DFT results

DFT (PBEsol) gives Mg3PdAu5Zn3 in Imm2 (remark: doubtful: the cell and its end members may not have kept one structure) a mixing enthalpy with respect to I4/mmm MgPd₂Zn and I4/mmm MgAu₂Zn of 1.831 meV atom⁻¹.
DFT-LDA predicts that a 2D slab of 4H-PbI₂ in P6₃mc, #186 (3-layer-thick film) has a theoretical VBM–CBM gap of 2.20 eV. Measurements on PbI2 (P63mc) find an optical gap of 2.58 eV (nanostructure, 3 layers, 3 nm, 4 K, exciton photoluminescence peak wavelength).
DFT (PBEsol) predicts that RuScSr₂O₆ in R-3, #148 (remark: not the ground state; doubtful: the moment doesn't fit the electron count, so bands are partly filled on this k-mesh) has a DOS within ~0.4 eV of E_F of 0.260 states/eV per atom, a spin polarisation of the electronic states near the Fermi level of 33.65 % and a maximum atom-resolved spin moment of 1.528 μB. When RuScSr2O6 (P21/c) is measured, the ordered moment is 1.97 μB (for Ru, 3 K, neutron powder diffraction).
DFT (r2SCAN) gives NbTiPb₂O₆ in Fm-3m, #225 a DOS within ~0.4 eV of E_F of 0.259 states/eV per atom.